First-principles data

Cu2 Li1 P2 (space group I4/mmm, #139); PBEsol; cell volume per atom 13.9 Å3/atom [measured: volume 14.43 Å³/atom (diffraction)]
polar orthorhombic ZrO2, +1.2% uniaxial deformation along [001]; rigid-ion Morse (force field); total energy per atom referenced to zero strain 2.173 meV per atom; stress along the uniaxial loading direction (positive for tension) 5.146 GPa
ordered Cd0.25Hg0.75S0.875Se0.125 (space group Cm, #8); PBEsol; cell volume per atom 25.8 Å3/atom
Cu5 Fe1 Ga3 Sn1 (space group Cmcm, #63); PBE; E_form 0.04 eV/atom
Ba2FeSnO6 (space group P4/mmm), -1.5% uniaxial strain along [001]; PBEsol; largest local magnetic moment (spin contribution) 2.884 μ_B; total energy per atom referenced to zero strain 2.300 meV per atom; stress along the uniaxial loading direction (positive for tension) -3.651 GPa
ordered W0.5Mo0.5S2, 2D sheet; PBEsol; average nearest-neighbor distance ⟨dNN⟩ 2.394 Å; thickness excluding van der Waals radii 3.126 Å; cell parameter a 3.144 Å; cell length b 5.446 Å; average of the 3 shortest interatomic distances from the S site 2.395 Å
O2 Si1 (space group Ima2, #46), biaxially strained by +0.75% in the (100) plane; PBEsol; cell parameter a 9.813 Å; cell length b 8.634 Å; lattice parameter c 5.161 Å; density 1.825 g/cm^3; average nearest-neighbor distance ⟨dNN⟩ 1.614 Å; shortest bond length from O to its first coordination sphere 1.608 Å [measured: unstrained O2 Si1 (α-tridymite): density 2.27 g/cm³ (298 K)]
Cs1 F6 Rb1 Sn1 (space group P3m1, #156); LAK; computed band-gap energy 6.48 eV